Computed values

Crystal; Symmetry; experiment; Theory; Remark; Mean atomic volume [Å3/atom]
LiCu2TaSe2S2; P2; -; r²SCAN; -; 24.1
molybdenum ruthenium nickel silicide (MoRuNiSi3); R3m; -; MACE-MPA-0 (machine-learned potential); -; 15.0
Cr3Ru; P4/mmm; -; r²SCAN; doubtful; 12.9
hafnium molybdenum nitride (HfMoN); P4/nmm; -; GGA-PBEsol; -; 12.9
AlGaPAs; I-4m2; -; vdW-DF3-opt2; -; 17.9
Mn4FeNi5 intermetallic; P4/mmm; -; PET-OMat-S (machine-learned potential); -; 12.1
tin platinum sulfide (SnPtS4); C2/m; -; r2SCAN+rVV10; -; 20.9
MnFe4; Fmmm; -; MACE-MPA-0 (machine-learned potential); -; 11.5
TiTe; P-6m2; TiTe (P63/mmc): volume = 20.34 Å³/atom (diffraction); PET-OMat-S (machine-learned potential); -; 21.4
IrNi3GeSi3; R3; -; SevenNet-l3i5 (machine-learned potential); -; 12.6
NbMnNiGa intermetallic; F-43m; -; GGA-PBEsol; -; 12.9
V12Ge3As; Fm-3; -; PET-OMat-S (machine-learned potential); -; 13.5
titanium tantalum silicide (TiTaSi); I4/mmm; -; r²SCAN; -; 16.5
Bi4STe2Se3; Cm; -; HSE06+D3; -; 30.5
Cd2SeTe; I-42d; -; Stillinger-Weber (force field); -; 30.7
RbInP; C2/m; -; MACE-MPA-0 (machine-learned potential); -; 30.3
magnesium zinc telluride (MgZn2Te3); Cc; -; HSE; -; 30.6
Ba3SrO4; Cmmm; -; DFT-LDA; -; 19.2
HfZrGa2 intermetallic; I-4m2; -; r²SCAN; -; 18.8
BaMnP2O7; P-1; -; r²SCAN; -; 13.2
Sn3GeO8; Immm; -; MACE-MPA-0 (machine-learned potential); -; 11.8
Ru3Rh2CoAl6 intermetallic; Immm; -; MACE-MPA-0 (machine-learned potential); -; 13.2
tantalum niobium oxide (TaNb2O6); P4_2/mnm; -; r2SCAN+D3(BJ); -; 11.8
CoNi2Al2 intermetallic; R-3m; -; EAM (force field); -; 12.1
PuTa2Rh9 intermetallic; P-3m1; -; PET-OMat-S (machine-learned potential); -; 15.1
LaIr2In2 intermetallic; I4/mmm; -; GGA-PBEsol; -; 21.6
scandium tungsten carbide (Sc2W2C3); C2/m; -; GGA-PBEsol; -; 12.6
barium rhodium germanide (BaRh3Ge2); P6/mmm; -; HSE; -; 18.1
lanthanum cobalt palladium carbide (La2CoPdC); P4/mmm; -; GGA-PBEsol; -; 19.7
lithium iridium bromide (Li2IrBr6); R-3; -; rev-vdW-DF2; -; 24.3
Li3TaNb2Co3Al3; Cc; -; HSE; doubtful: the cell isn't fully relaxed; 13.2
titanium zinc silicide (Ti2Zn5Si); Pbam; -; GGA-PBEsol; -; 14.0